DFT results

compound & space group & system & functional & remark & result & measured \\
\hline
ZnInAlTe$_{4}$ & I$\bar{4}$ & gallium-on-aluminum substitution, 1 out of 5 & hybrid DFT (HSE06) & - & calculated widest gap near the Fermi level 1.918 eV; calculated gap between filled and empty levels 1.918 eV & - \\
In$_{3}$GaAl$_{4}$N$_{8}$ & Pm & neutral vacancy on the aluminum sublattice (site 3 of 4), 32-atom supercell & hybrid DFT (HSE06) & doubtful: the moment doesn't fit the electron count, so bands are partly filled on this k-mesh & calculated widest gap near the Fermi level 0.581 eV; calculated gap between filled and empty levels 0.000 eV; net spin moment of the cell 2 μB; largest spin moment on one atom 0.571 μB & - \\
Y$_{6}$ZnGeN$_{8}$ & P$\bar{4}$2m & neutral germanium self-interstitial, 32-atom supercell & LC-ωPBE & doubtful & calculated widest gap near the Fermi level 5.402 eV & - \\
Al$_{8}$PAs$_{5}$Sb$_{2}$ & Cm & neutral arsenic antisite on the aluminum site (site 8 of 8), 48-atom supercell & PBE0 & - & calculated widest gap near the Fermi level 1.324 eV; calculated gap between filled and empty levels 1.324 eV & - \\
SnSSe & F$\bar{4}$3m & bromine-on-sulfur substitution, 1 out of 16 & hybrid DFT (HSE06) & - & calculated widest gap near the Fermi level 1.289 eV; calculated gap between filled and empty levels 0.000 eV & SnSSe (alloy, P-3m1): band gap = 1.59 eV (nanostructure, diffuse reflectance) \\
wurtzite-stannite copper zinc germanium sulfide & Pmn2$_{1}$ & - & GW (G₀W₀@HSE06) & - & calculated widest gap near the Fermi level 1.762 eV; calculated gap between filled and empty levels 1.762 eV & band gap = 2.25 eV (wurtz-stannite, direct) \\
Mg2Zn2SeTe3 & Pm & Bi substituting for Se, 1 in 4 & DFT (PBEsol) & - & calculated widest gap near the Fermi level 0.414 eV; calculated gap between filled and empty levels 0.000 eV & - \\
SnZrCl$_{6}$ & R$\bar{3}$ & - & DFT-LDA & - & calculated widest gap near the Fermi level 2.179 eV; calculated gap between filled and empty levels 2.179 eV & - \\
Ba2P7Br & P21/m & Ge substituting for P (site 5 of 5), 1 in 28 & hybrid DFT (HSE06) & - & calculated widest gap near the Fermi level 0.738 eV; calculated gap between filled and empty levels 0.738 eV; net spin moment of the cell 1 μB; largest spin moment on one atom 0.230 μB & - \\
Sr$_{2}$AuBiO$_{6}$ & C2/m & - & LC-ωPBE & - & calculated widest gap near the Fermi level 8.465 eV; calculated gap between filled and empty levels 8.465 eV & - \\
B-tantalum pentoxide & - & neutral hydrogen at an interstitial site, 28-atom supercell & hybrid DFT (HSE06) & - & calculated widest gap near the Fermi level 4.017 eV; calculated gap between filled and empty levels 0.557 eV; net spin moment of the cell 1 μB; largest spin moment on one atom 0.489 μB & undoped Ta2O5 (phase not stated): band gap = 4.0 eV (approximate) \\
CuBS$_{2}$ & I$\bar{4}$2d & - & sX-LDA & - & calculated widest gap near the Fermi level 2.726 eV; calculated gap between filled and empty levels 2.726 eV & optical gap = 3.61 eV (at an unstated temperature, by diffuse reflectance, on a powder) \\
In6GaAlN8 & Pm & - & hybrid DFT (HSE06) & - & calculated widest gap near the Fermi level 1.160 eV; calculated gap between filled and empty levels 1.160 eV & - \\
Ga$_{15}$SeN$_{16}$ & R3m & - & GW (G₀W₀@r2SCAN) & - & calculated widest gap near the Fermi level 1.337 eV; calculated gap between filled and empty levels 1.337 eV & - \\
Hg3Zn5S8 & Pm & In substituting for Zn (site 4 of 5), 1 in 10 & DFT-LDA & - & calculated widest gap near the Fermi level 0.396 eV; calculated gap between filled and empty levels 0.000 eV & - \\
AgAl3As2Te2 & P-4m2 & Se substituting for Te, 1 in 8 & GW (G₀W₀@HSE06) & - & calculated widest gap near the Fermi level 1.645 eV; calculated gap between filled and empty levels 1.645 eV & - \\